First-principles data

Crystal & Symmetry & Case & Functional & Remark & Result & experimental value \\
\hline
Ac2SeTeCl2 & P-3m1 & - & DFT-PBEsol & - & average volume per atom 28.2 Å³ per atom & - \\
RbYbS2 & P63/mmc & - & MS2 & - & conduction-band effective mass 0.54 m_0 & - \\
gamma′-TiNi3 & - & - & HSE12s & doubtful: it includes the strain energy of another functional's geometry & relative energy E_rel (reference: P63/mmc structure) 20.80 meV/atom & - \\
NbS (niobium monosulfide) & P-6m2 & -1% equibiaxial strain in (10-10) & DFT-r2SCAN & - & average volume per atom 15.4 Å³ per atom & unstrained NbS (P-6m2): volume 15.55 Å³/atom (diffraction) \\
CoFeBi2O8 & Cmmm & +1.5% equibiaxial strain in (100) & DFT-r2SCAN & - & a-axis length 6.458 Å; b lattice parameter 6.629 Å; c-axis lattice parameter 6.668 Å; crystallographic density D_x 7.687 g/cc; ⟨d_NN⟩ 1.934 Å; minimum first-shell coordination distance d_min of Bi 2.146 Å & - \\
Nb8Mo & I4/mmm & - & DFT-HSE06 & - & calculated band gap 0.00 eV & - \\
Cs2MnF5 & P4/mmm & - & DFT-HSE06 & not the ground state & maximum site-projected spin moment 3.768 μB & - \\
BaCdBiF & P4/nmm & - & DFT-r2SCAN & - & heat of formation -1.95 eV/atom & - \\
Cr3NbZr2N6 & P3m1 & - & DFT-HSE06 & - & net magnetization 0.60 Bohr magnetons per atom & - \\
ordered W0.5Mo0.5Co4Al & P3m1 & - & SevenNet-l3i5 (machine-learned potential) & - & lowest ω_opt(Γ) (< 0 if imaginary) -59.51 cm⁻¹ & - \\
Fe4AlSi3 & P4/mmm & -0.8% biaxial strain in the (100) plane & DFT-r2SCAN & - & average volume per atom 10.3 Å³ per atom & - \\
CSe2 & P42/mnm & - & HSE06+D3(BJ) & - & calculated min. direct gap 2.870 eV & - \\
ZrPt4S7Se3 & P3m1 & +1.6% equibiaxial strain in (0001) & r2SCAN+rVV10 & - & average volume per atom 20.2 Å³ per atom & - \\
MgGeO3 (magnesium metagermanate) & P4mm & - & SevenNet-l3i5+D3(BJ) (machine-learned potential) & - & lowest ω_opt(Γ) (< 0 if imaginary) 55.21 cm⁻¹ & - \\
ordered In4.5Ga0.5Pb & P4/mmm & - & DFT-r2SCAN & - & average DOS within approximately ±0.4 eV of the Fermi level 0.464 states/eV per atom & - \\
ZrNbO4 & R-3m & - & SevenNet-l3i5 (machine-learned potential) & - & heat of formation -2.74 eV/atom & - \\